* tetragonal In5AgMg4 (P4/mmm), (110)-oriented surface, 9.1 Å thick film: mTASK work function 3.6 eV
* triclinic Ag12Au4FeMn (P-1): HSE density of states N(E) averaged over approximately E_F ± 0.4 eV 0.248 states/eV per atom, spin polarization near E_F -9.26 %, highest spin moment of any atom 4.552 μB
* iron disilicide, (110)-oriented film, thickness ~8 Å, Mn replacing the outermost Fe atoms: GGA-PBEsol (remark: doubtful) density of states N(E) averaged over approximately E_F ± 0.2 eV 0.732 states/eV per atom, spin polarization near E_F 3.26 %, highest spin moment of any atom 2.395 μB
* tetragonal AuRbS2 (P4/mbm): HSE a-axis lattice constant 7.876 Å, unit cell dimension c 3.539 Å, ρ_calc 5.243 g/cm³, average nearest-neighbor distance ⟨d_NN⟩ 2.649 Å, shortest interatomic contact 2.358 Å
* MgZrO3 (I4/mcm): HSE ρ_calc 4.389 g/cm³, average nearest-neighbor distance ⟨d_NN⟩ 2.105 Å, a-axis lattice constant 5.576 Å, unit cell dimension c 7.958 Å, mean Mg–neighbor distance (12 nearest neighbors) 2.828 Å
* rhombohedral PtRh (R-3m), (10-11)-oriented surface, 4.7 Å thick film: r2SCAN+SOC density of states N(E) averaged over approximately E_F ± 0.2 eV 1.691 states/eV per atom
* Co2ZnSn4 (R-3m): HSE calculated E_gap 0.0 eV
* hexagonal dinickel germanide (P6_3/mmc): r2SCAN+rVV10 density of states N(E) averaged over approximately E_F ± 0.4 eV 0.550 states/eV per atom
* Ta2RuAl3 (P63/mmc), neutral Ru vacancy, 36-atom cell, from the pure elements: LDA (remark: doubtful: it includes the strain energy of another functional's geometry) defect formation enthalpy ΔH_f 2.6 eV
* AlB2-type TaB2 (P6/mmm), Ag substituting for Ta, 1 in 24: vdW-DF3-opt2 (remark: doubtful: it includes the strain energy of another functional's geometry) substitution energy E_sub 4.0 eV
* orthorhombic GaPd4La (Cmmm), Pb_Ga defect, 1/6 substitution: r²SCAN density of states N(E) averaged over approximately E_F ± 0.4 eV 0.357 states/eV per atom
* A-type yttrium(III) oxide, (10-11)-oriented surface, 22.1 Å thick film: HISS ionization potential (IP) 2.8 eV
* PdAu2Sn3 (R-3c): r²SCAN density of states N(E) averaged over approximately E_F ± 0.4 eV 0.349 states/eV per atom
* hexagonal ZnRbP (P6_3/mmc), (11-20)-oriented surface, 6.1 Å thick film: PET-OMat-S (machine-learned potential) surface energy σ 0.4 J m⁻²
* hexagonal Ta2BP (P6_3/mmc), neutral V_Ta defect, 32-atom supercell, referenced to the pure elements: SevenNet-0 (machine-learned potential) defect formation enthalpy ΔH_f 3.7 eV
* rhombohedral ZnNiBe6 (R-3m), (11-20)-oriented surface, 9.2 Å thick film: SG4 density of states N(E) averaged over approximately E_F ± 0.2 eV 0.286 states/eV per atom
* CsLiTeBr6 (P312): BLYP+D3(BJ) (remark: doubtful) hole effective mass (harmonic mean over directions) 3.993 m_0
* triclinic V2NiF12 (P-1), ultrathin sheet, N = 2 layers: r²SCAN magnetic moment per atom 0.1 μ_B/atom
* Ba2MgPd4In3 (C222), Rb substituting for Ba, 1 in 6: r²SCAN a-axis lattice constant 6.755 Å, length of lattice vector b 6.757 Å, unit cell dimension c 10.76 Å, avg. dopant–NN distance (18 neighbors) 3.671 Å, lattice volume change on a per-atom basis -0.026 %
* orthorhombic NiRh4 (Immm), (001)-oriented surface, 6.6 Å thick film: HSE (remark: doubtful: it includes the strain energy of another functional's geometry) surface energy σ 1.6 J m⁻²
* HfVF6 (Fm-3m), Ti substituting for V, 1 in 4: HSE (remark: doubtful) highest spin moment of any atom 2.715 μB
* Zr2MoAu (P4/mmm), (110) surface, 7.2 Å film: HSE work function 4.1 eV
* monoclinic NbCl3Br (C2/m), neutral Br_i defect, 30-atom host supercell: r2SCAN+D3(BJ) calculated largest gap near E_F 0.842 eV, calculated E_LUMO − E_HOMO 0.842 eV
* hexagonal Ti6BP2 (P-62m), (10-10)-oriented surface, 5.6 Å thick film: GGA-PBEsol density of states N(E) averaged over approximately E_F ± 0.2 eV 1.392 states/eV per atom
* trigonal GaCuPdY3Mg3 (P3), neutral Ga_Mg defect, 27-atom supercell, referenced to the pure elements: MACE-MPA-0 (machine-learned potential) defect formation enthalpy ΔH_f -0.7 eV
* rhombohedral CuK2Rb3AsP (R3m): r²SCAN Debye characteristic temperature from elastic data 176.3 K
* Al2BAs3 (I-4m2), (100) surface, 9.4 Å film: r²SCAN surface energy σ 0.8 J m⁻²
* SnSi6C2Ge5 (P1), P substituting for Ge (site 1 of 5), 1 in 10: HSEsol density of states N(E) averaged over approximately E_F ± 0.4 eV 0.111 states/eV per atom
* delafossite CuScO2 (R-3m), (11-20)-oriented surface, 4.8 Å thick film: r²SCAN calculated min. direct gap 2.380 eV [observed: bulk CuScO2 (3-layer polytype, R-3m): optical gap = 3.88 eV (powder, UV-vis absorption spectra)]
* NiPt3Ag5 (Imm2): HSE (remark: doubtful: it includes the strain energy of another functional's geometry) enthalpy of formation 0.1 eV per atom
* monoclinic PdTi8Si2Sb4 (C2), neutral Si_i defect, 30-atom host supercell: r²SCAN largest displacement magnitude among host-lattice atoms 0.484 Å
* UV2O6 (P-31m), Fe substituting for V, 1 in 6: GGA-PBEsol a-axis lattice constant 4.947 Å, unit cell dimension c 4.763 Å, avg. dopant–NN distance (6 neighbors) 2.018 Å, lattice volume change on a per-atom basis -0.112 %